Computed values

Compound; Symmetry; System; Method; Volume [Å³/atom]; experimental value
full-Heusler MnFe₂Si; -; -; PBE; 11; volume 10.92 Å³/atom (diffraction)
GeSi4C5; R3m; at 0.5 GPa; rev-vdW-DF2; 12; -